DFT results

Formula & Symmetry & Method & Result & measured \\
\hline
zinc blende BeTe & - & r²SCAN & compression modulus 59 GPa & bulk modulus = 66.8 GPa (zinc blende (B3), powder, 300 K) \\
NbRh6Pt2 & C2/m & r²SCAN & volume per atom 14.4 Å3/atom & - \\
Rh$_{6}$Ti$_{5}$Zr & Cmmm, No. 65 & r²SCAN & plasma frequency 4.16 eV; rms Fermi velocity ⟨v_F²⟩^(1/2) 3.50 ×10⁵ m/s; figure of merit ρ$_{0λ}$ 11.9 ×10⁻¹⁶ Ω m²; ħω_p,min 3.73 eV; largest principal value of ω$_{p}$ 4.69 eV; electrical resistivity times electron mean free path (ρ·λ) for transport along the best axis 8.24 ×10⁻¹⁶ Ω m² & - \\
AlN$_{2}$Ti$_{3}$ & P6$_{3}$/mmc, No. 194 & r²SCAN & Al 3p partial density of states at the Fermi level per eV per Al atom 0.074; Ti 3d partial density of states at the Fermi level per eV per Ti atom 0.84; N 2p partial density of states at the Fermi level per eV per N atom 0.14 & - \\
Ga$_{2}$YZn$_{4}$ & Cmmm, No. 65 & r²SCAN & N(E$_{F}$) 0.27 per eV per atom & - \\
Cl$_{8}$CuLi$_{6}$ & I4/mmm, No. 139 & r²SCAN & formation energy per atom -1.79 eV/atom & - \\
N$_{3}$Sn$_{3}$Y$_{4}$Zr$_{2}$ & C2/c, No. 15 & r²SCAN & Sn 5p PDOS per atom integrated over occupied states 2.8; mean energy of the filled tin 5p states measured from the Fermi level -2.70 eV; N 2p PDOS per atom integrated over occupied states 4.1; mean energy of the filled nitrogen 2p states measured from the Fermi level -4.39 eV & - \\
ordered Hf$_{0.75}$Ti$_{0.25}$Zn & P4/mmm, No. 123 & r²SCAN & Hf 5d partial density of states at the Fermi level per eV per Hf atom 0.36; Ti 3d partial density of states at the Fermi level per eV per Ti atom 0.46; Zn 3d partial density of states at the Fermi level per eV per Zn atom 0.006 & - \\
Pd2TiSb & P4/mmm & r²SCAN & Pd 4d partial density of states at the Fermi level per eV per Pd atom 0.23; Ti 3d partial density of states at the Fermi level per eV per Ti atom 1.16; Sb 5s partial density of states at the Fermi level per eV per Sb atom 0.003; Sb 5p partial density of states at the Fermi level per eV per Sb atom 0.12 & - \\
NpBr2Cl2 & Cmmm & r²SCAN+rVV10 & splitting between the top valence band and the next same-spin band 0.01 eV & - \\
SnSeS & P63mc & r²SCAN+rVV10 & Sn 5s PDOS per atom integrated over occupied states 1.2; barycentre of the filled part of the Sn 5s band referenced to the valence band edge E$_{v}$ -7.52 eV; Sn 5p PDOS per atom integrated over occupied states 2.0; Se 4p PDOS per atom integrated over occupied states 4.4; barycentre of the filled part of the Se 4p band referenced to the valence band edge E$_{v}$ -1.84 eV; S 3p PDOS per atom integrated over occupied states 4.5 & - \\
GdLa$_{2}$O$_{3}$ & P$\bar{3}$m1, No. 164 & r²SCAN & volume per atom 16.2 Å3/atom & - \\